Computed values

body-centered cubic sodium
functional: DFT (LDA)
longitudinal sound velocity: 3.42 km s⁻¹
shear-wave speed: 1.66 km s⁻¹
Debye characteristic temperature: 160 K
experimental value: longitudinal speed of sound = 3.181 km/s (cubic, 0 K), transverse speed of sound = 1.7 km/s (293 K), Debye temperature = 160 K (approximate value)

K₃Cu₃Th₂S₇ (Cmcm, No. 63)
functional: DFT (r2SCAN)
atomic volume: 23.7 A^3/atom
experimental value: K3Cu3Th2S7 (Pbcn): volume = 23.32 Å³/atom (273 K, diffraction)

312 MAX phase Ti₃GeC₂
functional: PBE+D3
effective isotropic shear modulus μ: 142 GPa
E_iso: 341 GPa
Poisson coefficient ν in the isotropic approximation: 0.202
elastic stiffness constant C11: 379 GPa
elastic stiffness constant C12: 97.1 GPa
elastic stiffness constant C13: 103 GPa
experimental value: shear modulus = 145 GPa (polycrystal, 298 K, resonant ultrasound spectroscopy), Young's modulus = 340 GPa (300 K, ultrasonic pulse echo), Poisson's ratio = 0.19

rock-salt PbSe (Fm-3m), on the r2SCAN+rVV10 structure
functional: r²SCAN+rVV10 with independent particles and HSE06's gap
remark: at long wavelengths
optical index n: 4.10
birefringence Δn: 0.000
experimental value: refractive index = 4.65 (at 1240 nm)

AlVTe₂O₈ (P2₁/c, No. 14)
functional: r²SCAN0
formation enthalpy: -1.96 eV/atom

Ta₄AlC₃ (P6₃/mmc, No. 194)
functional: r²SCAN+D4
atomic volume: 12.7 A^3/atom
experimental value: volume = 12.64 Å³/atom (293 K, diffraction)

PbF2 (Fm-3m)
functional: DFT (PBE)
longitudinal sound velocity: 3.58 km s⁻¹
shear-wave speed: 1.73 km s⁻¹
Debye characteristic temperature: 221 K
experimental value: longitudinal speed of sound = 3.431 km/s (fluorite, single crystal, 300 K, Hill average of single-crystal constants, ultrasonic pulse), transverse speed of sound = 1.7 km/s (fluorite, single crystal, 298 K, Hill average of single-crystal constants, resonance), Debye temperature = 219 K (cubic)

B1 rubidium fluoride
functional: vdW-DF3-opt2
cell parameter a: 5.613 Å
experimental value: a = 5.63 Å (NaCl structure, x-ray diffraction)

K₂Ce(PO₄)₂ (I4₁/amd, No. 141)
functional: MS2
theoretical lowest direct bandgap: 1.74 eV
experimental value: K2Ce(PO4)2 (P21/c): band gap = 2.46 eV (optical absorption)

tetrahydroxydiboron (P2₁/c, No. 14)
functional: hybrid DFT (HSE06)
theoretical lowest direct bandgap: 6.40 eV

vanadium(III) oxychloride (Pmmn, No. 59)
functional: RPBE
remark: it relaxed far from the starting structure
m_spin(V): 1.54 μB
experimental value: ordered moment = 1.3 μB (for V, 2 K, neutron powder diffraction)

Sr₂SnSe₅ (P2₁2₁2, No. 18)
functional: HSE06+D3
cell parameter a: 11.952 Å
lattice parameter b: 16.268 Å
cell length c: 8.449 Å
experimental value: a = 12.057, b = 16.583, c = 8.639 Å (293 K, diffraction, on the paper's own axes)

rock-salt rubidium bromide
functional: r²SCANh
formation enthalpy: -2.02 eV/atom
experimental value: formation enthalpy = -389.1 kJ/mol (B1, 298 K)

cubic lutetium oxide
functional: hybrid DFT (HSE06)
atomic volume: 14.0 A^3/atom
experimental value: volume = 14.04 Å³/atom (diffraction)

zinc-blende BeS (F-43m)
functional: hybrid DFT (HSE06)
cell parameter a: 4.855 Å
experimental value: a = 4.86 Å (sphalerite, powder)

KV₂O₄(IO₃)₃ (Ima2, No. 46)
functional: HSEsol
formation enthalpy: -1.20 eV/atom